PBE+U run on monoclinic YRu2VO7 in No. 15 finished: net magnetic moment μ = 0.00 μ_B/atom
DFT (PBE) run on orthorhombic CoFe in No. 65, -0.5% uniaxial strain along [001] finished: net magnetic moment μ = 2.13 μ_B/atom [experiment: CoFe (Pm-3m): net moment = 2.42 μB/atom (at room temperature, by vibrating sample magnetometry, on an annealed powder)]
HSEsol run on rhombohedral BiFeO3 in No. 161, +2% biaxial strain in the (10-10) plane, other dimensions held finished: net magnetic moment μ = 1.00 μ_B/atom [experiment: BiFeO3 (perovskite): saturation moment per atom = 0.01 μB (in a saturating field, 5 K, weak ferromagnetism of canted antiferromagnet, epitaxial film, SQUID magnetometry)]
rVV10 run on tetragonal PdFeZn2 in No. 123, on the lattice of PdPtZn2 finished: net magnetic moment μ = 0.58 μ_B/atom
DFT (PBEsol) run on Ca3Mg3Gd2 in R-3m, -1.2% biaxial strain in the (0001) plane finished: net magnetic moment μ = 1.96 μ_B/atom
DFT (PBEsol) run on tetragonal LaCo2P2 in No. 139, on the lattice of LaRu2P2 finished: net magnetic moment μ = 0.32 μ_B/atom [experiment: LaCo2P2 (I4/mmm): net moment = 0.184 μB/atom (at 2 K, from Arrott plots of the magnetisation, on a single crystal)]
DFT (PBE) run on tetragonal Sr2TiMnO6 in No. 123 (remark: not the ground state) finished: net magnetic moment μ = 0.30 μ_B/atom
vdW-DF-cx run on tetragonal RbNaNiF4 in No. 107 finished: net magnetic moment μ = 0.29 μ_B/atom
DFT (PBE) run on tetragonal Li2CrFeO4 in No. 119 finished: net magnetic moment μ = 0.89 μ_B/atom
DFT (PBEsol) run on C14 Laves phase TiFe2, +2% biaxial strain in the (11-20) plane, other dimensions held finished: net magnetic moment μ = 0.70 μ_B/atom
r2SCAN meta-GGA run on cubic La2MnFeO6 in No. 225 finished: net magnetic moment μ = 0.70 μ_B/atom
r2SCAN meta-GGA run on hcp Co in P63/mmc, -3% biaxial strain in the (0001) plane finished: net magnetic moment μ = 1.78 μ_B/atom [experiment: unstrained Co (P63/mmc): saturation moment per atom = 1.7 μB (0 K)]
MS2 run on CrSiTe3, 2D sheet finished: net magnetic moment μ = 0.60 μ_B/atom
DFT (PBEsol) run on tetragonal Ba2CrNiO6 in No. 123 finished: net magnetic moment μ = 0.16 μ_B/atom
rSCAN run on Cs3CoBr5 in I4/mcm, +1% biaxial strain in the (001) plane finished: net magnetic moment μ = 0.33 μ_B/atom
DFT (PBEsol) run on cubic NbV in No. 221, on the lattice of NbW finished: net magnetic moment μ = 0.00 μ_B/atom
r2SCAN meta-GGA run on rhombohedral TiFe3O6 in No. 146, +2% biaxial strain in the (0001) plane finished: net magnetic moment μ = 0.41 μ_B/atom
LAK run on tetragonal CoNiAl2 in No. 123, -3.6% biaxial strain in the (110) plane, other dimensions held finished: net magnetic moment μ = 0.28 μ_B/atom
DFT (PBE) run on orthorhombic HfV3N4 in No. 65 (remark: doubtful) finished: net magnetic moment μ = 0.16 μ_B/atom
PW91 run on PdNi2 in C2/c, +1.6% biaxial strain in the (010) plane, other dimensions held finished: net magnetic moment μ = 0.55 μ_B/atom
DFT (PBEsol) run on hexagonal CoCu in No. 194, -0.8% uniaxial strain along [1-100] finished: net magnetic moment μ = 0.77 μ_B/atom
PBE+D2 run on hexagonal Co2PI in No. 187, on the lattice of Mn2PI finished: net magnetic moment μ = 0.32 μ_B/atom
DFT (PBE) run on monoclinic VFe2PtSb8 in No. 10 finished: net magnetic moment μ = 0.00 μ_B/atom
PBE+U run on Cd2Ni2Ta2O9 in P-3c1 finished: net magnetic moment μ = 0.27 μ_B/atom